First-principles data

ordered Cd0.25Zn0.75O (Cm, #8), (001) plane strained biaxially by +3.6%, remaining dimensions unchanged | PBE0@PBE | calculated min. direct gap 2.540 eV [experiment: Cd0.25Zn0.75O (alloy, P63mc): band gap 2.46 eV (film, near-band-edge luminescence)]
CsCl-type CsBr (Pm-3m) | HSE06@PBE | calculated min. direct gap 5.762 eV [experiment: band gap 7.3 eV]
lead bismuth tantalum oxide Pb2BiTaO6 (Amm2, #38), +2.4% (001) biaxial strain | HSE06@PBE | calculated min. direct gap 3.038 eV
Na2Li2OSe (R3m, #160) | GLLB-SC | calculated min. direct gap 4.192 eV
HfSi4C5 (Cm, #8) | HSE06@PBE | calculated min. direct gap 2.269 eV
yttrium scandium indium nitride YScInN3 (P3m1, #156) | GW (G0W0@PBE) | calculated min. direct gap 2.922 eV
ordered Hf0.5Zr0.5O2 (Cmmm, #65) | GW (G0W0@PBE) | calculated min. direct gap 5.261 eV
Ca2ZnAs2 (I4/mmm) | GW (G0W0@PBEsol) | calculated min. direct gap 1.632 eV
YPtSb (F-43m), +2% biaxial strain in the (001) plane | DFT (PBEsol) (remark: doubtful: the gap is so narrow that the bands may be crossed or inverted) | calculated min. direct gap 0.040 eV [experiment: unstrained YPtSb (F-43m): band gap 0.16 eV (high-temperature resistivity)]
GeHf2O6 (C222, #21), 2 GPa | HSE06@PBE | calculated min. direct gap 6.258 eV
1T-hafnium(IV) sulfide | DFT (PBEsol) | calculated min. direct gap 1.677 eV
WMoS2Se2, sheet | PW91 | calculated min. direct gap 1.477 eV